First-principles data

PBEsol run on Li2TlAsCl6 (#148) finished: c13 = 9.89 GPa, c33 = 28.49 GPa, c44 = 6.95 GPa, Poisson's ratio (Hill) = 0.279, longitudinal sound velocity v_l (polycrystalline) = 3.105 km/s, polycrystalline transverse sound velocity = 1.720 km/s
HSE06 run on intermetallic CaPdCuZn (#160) finished: calculated band gap = 0.0 eV
PBEsol run on cadmium zinc telluride CdZn2Te3 (#36) (remark: doubtful) finished: average ε_∞ = 8.770, mean κ_lat (T = 300 K) = 5.409 W m⁻¹ K⁻¹, mean phonon thermal conductivity κ_ph at 300 K, excluding phonon-isotope scattering = 5.510 W m⁻¹ K⁻¹, direction-averaged n(0) = 2.962
r2SCAN run on Ba3Lu2O6 (I4/mmm) finished: volume = 18 A^3/atom
PET-OMat-S (machine-learned potential) run on intermetallic NiCuAl2 (#123), with the lattice vectors of NiPtAl2 finished: lowest optical-branch frequency at the BZ center (negative for an imaginary mode) = 116.7 cm⁻¹
PBEsol run on intermetallic Ti3Pd2Zn (#99) finished: magnetic moment = 0.1 μB/atom
PBEsol run on Ag2ScBSe4 (#82) finished: elastic Debye temperature θ_D = 171.5 K
PBEsol run on ilmenite-type zinc metatitanate (#148) finished: calculated E_g (direct) = 3.091 eV [measured: band gap 3.1 eV]
LDA run on TaWCoRu5 (Immm) finished: volume = 13 A^3/atom
HSE06+D3 run on magnesium calcium iodide Mg2CaI6 (#12) finished: volume = 38 A^3/atom
HISS run on Cd3GeI8 (#166), biaxial ε_∥ = +0.5%, (0001) plane finished: calculated E_g (direct) = 3.501 eV
mBEEF run on calcium aluminum fluoride CaAlF6 (#225) finished: E_f = -3.4 eV per atom
r2SCAN+D3(BJ) run on InS (P63/mmc) finished: volume = 26 A^3/atom [measured: InS (Pnnm): volume 23.29 Å³/atom (diffraction)]
HSE06 run on beryllium cadmium zinc sulfide BeCd2ZnS4 (#160), +2.4% [11-20] uniaxial strain finished: calculated band gap = 2.6 eV
LDA run on FrRbAg2Te2 (P-3m1), at 3 GPa finished: calculated band gap = 0.4 eV
r2SCAN run on B8 aluminium arsenide finished: E_f = -0.3 eV per atom [measured: AlAs (F-43m): formation enthalpy -116.3 kJ/mol, or -0.6027 eV/atom (298.15 K)]